Formula & Space group & Case & Method & Remark & Result & lab value \\
\hline
4Ha-tantalum diselenide & - & antimony incorporated on the tantalum sublattice (SbTa) (site 1 of 3), sublattice concentration 1/12 & r²SCAN+D3(BJ) & - & a 3.486 Å; c-axis lattice parameter 25.66 Å; average distance from the impurity site to the 6 nearest atoms 2.784 Å; change in cell volume per atom 2.315 % & - \\
Ca2 Cu1 P2 Pd1 & #187 & - & r2SCAN & - & a 4.034 Å; c-axis lattice parameter 8.168 Å & - \\
Pb4 S2 Sn3 Te5 & #1 & aluminum incorporated on the tin sublattice (AlSn) (next to 3 S and 3 Te), sublattice concentration 1/6 & PBEsol & - & a 4.416 Å; b lattice parameter 9.819 Å; c-axis lattice parameter 10.76 Å; average distance from the impurity site to the 6 nearest atoms 2.840 Å; change in cell volume per atom -0.474 % & - \\
La4 Sn3 & #220 & calcium incorporated on the lanthanum sublattice (CaLa), 6.25% Ca-doped & r2SCAN & - & a 9.836 Å; average distance from the impurity site to the 9 nearest atoms 3.547 Å; change in cell volume per atom -0.349 % & - \\
FeSO4 & Pmn21 & - & HSE06 & not the ground state & a 6.018 Å; b lattice parameter 4.783 Å; c-axis lattice parameter 4.719 Å; mass density 3.714 g/cm^3; average nearest-neighbour interatomic distance 1.570 Å; closest atom–atom distance 1.447 Å & FeSO4 (orthorhombic): density = 3.65 g/cm³ (298 K) \\
As1 Cd2 Ge2 P3 & #5 & - & r2SCAN & - & a 12.35 Å; b lattice parameter 5.800 Å; c-axis lattice parameter 5.840 Å & - \\
Pb8 S4 Se3 Te1 & #2 & - & r2SCAN & - & a 4.329 Å; b lattice parameter 7.485 Å; c-axis lattice parameter 15.01 Å & - \\
Al3 N2 P1 & #8 & silicon incorporated on the aluminum sublattice (SiAl) (site 5 of 6), sublattice concentration 1/36 & r2SCAN & - & a 12.46 Å; b lattice parameter 3.345 Å; c-axis lattice parameter 7.967 Å; average distance from the impurity site to the 2 nearest atoms 1.769 Å; change in cell volume per atom 0.114 % & - \\
La2Rh4GaAs3 & C222 & Pt substituting for Rh (site 2 of 3), 1 in 12 & r2SCAN & - & a 6.024 Å; b lattice parameter 6.056 Å; c-axis lattice parameter 10.19 Å; average distance from the impurity site to the 4 nearest atoms 2.582 Å; change in cell volume per atom 0.520 % & - \\
Ge8 Si5 Sn3 & #82 & boron incorporated on the silicon sublattice (BSi) (site 2 of 3), sublattice concentration 1/10 & r2SCAN & - & a 5.712 Å; c-axis lattice parameter 22.73 Å; average distance from the impurity site to the 4 nearest atoms 2.147 Å; change in cell volume per atom -2.522 % & - \\
Co1 Ni1 Ru2 & #187 & - & r2SCAN & - & a 2.627 Å; c-axis lattice parameter 8.182 Å & - \\
Al1 As1 Ga2 P2 & #25 & silicon incorporated on the aluminum sublattice (SiAl) (next to 2 As and 2 P), sublattice concentration 1/4 & r2SCAN & - & a 3.928 Å; b lattice parameter 3.895 Å; c-axis lattice parameter 16.44 Å; average distance from the impurity site to the 4 nearest atoms 2.343 Å; change in cell volume per atom -0.863 % & - \\
YPo & Fm-3m & Bi substituting for Po, 25% Bi & r2SCAN & - & a 6.332 Å; average distance from the impurity site to the 6 nearest atoms 3.166 Å; change in cell volume per atom -0.205 % & - \\
Hf5TiNbN7 & R3m & Sn substituting for Hf (site 4 of 5), 20% Sn & r2SCAN & - & a 3.188 Å; c-axis lattice parameter 59.50 Å; average distance from the impurity site to the 6 nearest atoms 3.022 Å; change in cell volume per atom 11.33 % & - \\
Eu3 Ga1 O6 & #36 & - & PBEsol & - & a 8.975 Å; b lattice parameter 11.28 Å; c-axis lattice parameter 5.460 Å & a = 9.028, b = 11.342, c = 5.495 Å (diffraction, on the paper's own axes) \\
Sn1 V1 W1 & #139 & titanium incorporated on the vanadium sublattice ($\mathrm{Ti_{V}}$), sublattice concentration 1/10 & r2SCAN & - & a 3.195 Å; c-axis lattice parameter 21.21 Å; average distance from the impurity site to the 13 nearest atoms 2.918 Å; change in cell volume per atom 0.625 % & - \\